formula & space group & case & experiment & method & remark & V/N [Å3/atom] \\
\hline
Pb$_{3}$CdSe$_{2}$Te$_{2}$ & R3m, rhombohedral & - & - & OFR2 & - & 29.3 \\
Sc$_{2}$InN & P6$_{3}$/mmc, hexagonal & - & - & r²SCAN & - & 17.1 \\
Ti2NbAu & Fm-3m & - & - & r²SCAN & - & 16.5 \\
rubidium zinc chloride & I4/mmm, tetragonal & - & Rb2ZnCl4 (Pnma): volume 30.66 Å³/atom (diffraction) & BEEF-vdW & - & 30.3 \\
niobium hemicarbide & Pnnm, orthorhombic & - & - & MACE-MPA-0 (machine-learned potential) & - & 14.0 \\
CoPb$_{2}$ & I4/mcm, tetragonal & - & - & LDA & - & 19.6 \\
antifluorite dimagnesium germanide & - & - & - & r²SCAN & - & 21.5 \\
SrMgZnGa$_{2}$ & I$\bar{4}$m2, tetragonal & at 3 GPa & - & vdW-DF3-opt1 & - & 20.2 \\
Sr4SbPBr2 & I-4m2 & pressure: 4 GPa & - & MACE-MPA-0 (machine-learned potential) & - & 31.0 \\
AlBN$_{2}$ & R3m, rhombohedral & at 3 GPa & - & PET-OMat-S (machine-learned potential) & - & 8.2 \\
Ba$_{2}$YZrO$_{6}$ & C2/m, monoclinic & - & - & r²SCAN & - & 15.9 \\
ZrAgAu$_{4}$ & F$\bar{4}$3m, cubic & - & - & HSE & - & 18.8 \\
Sc$_{2}$NbZn & P4/mmm, tetragonal & -2.4% biaxial strain in the (100) plane & - & HSE & - & 19.2 \\
ordered CdSn$_{0.5}$Si$_{0.5}$As$_{2}$ & I$\bar{4}$2m, tetragonal & - & - & GGA-PBEsol & - & 25.7 \\
Pb$_{2}$CGe & R3m, rhombohedral & - & - & HSE & - & 24.7 \\
CaAg$_{2}$SiSe$_{4}$ & I222, orthorhombic & - & - & LDA & doubtful: it relaxed to a cell whose proportions differ from the given one's by over 8% & 22.7 \\
ordered SnTe$_{0.25}$Se$_{0.25}$S$_{1.5}$ & R3m, rhombohedral & - & - & GGA-PBEsol & - & 24.8 \\
LaCu2P2 & P-3m1 & - & - & SCAN+rVV10 & - & 18.1 \\
Hf2ZrSe5S & Cm & - & - & r²SCAN & - & 25.3 \\
NbC & Pm-3m & - & NbC (Fm-3m): volume 11.16 Å³/atom (diffraction) & LDA & - & 13.4 \\
HfTi$_{2}$C$_{3}$ & P3m1, trigonal & - & - & MS1 & - & 13.1 \\
GaNbO4 & C2/m & +3% biaxial strain in the (010) plane & unstrained GaNbO4 (C2): volume 12.59 Å³/atom (diffraction) & r²SCAN & - & 12.9 \\
MgZr2N & R3m & - & - & vdW-DF2 & - & 18.9 \\
ZrAsSe & Immm & - & - & r²SCAN & - & 20.7 \\
BeCdO$_{2}$ & I$\bar{4}$2d, tetragonal & - & - & SOGGA & - & 10.3 \\
IrGaS & Pmn2$_{1}$, orthorhombic & - & - & HSE & - & 16.1 \\
In$_{2}$AlAsSb$_{2}$ & I$\bar{4}$m2, tetragonal & +3% biaxial strain in the (001) plane & - & GGA-PBEsol & - & 31.4 \\
TaCoGe & P4/nmm & - & - & r2SCAN+SOC & - & 14.0 \\
alpha-NaAlO2 & R-3m & - & - & WC & - & 9.5 \\
FeNi3 & P4/mmm & - & FeNi3 (Pm-3m): volume 11.14 Å³/atom (diffraction) & rVV10 & not the ground state & 11.3 \\
α-calcium difluoride & - & - & volume 13.59 Å³/atom (298 K, diffraction) & LDA & - & 12.6 \\
ordered Cs$_{0.5}$Rb$_{0.5}$CaAs & P4mm, tetragonal & - & - & MACE-MPA-0 (machine-learned potential) & - & 35.7 \\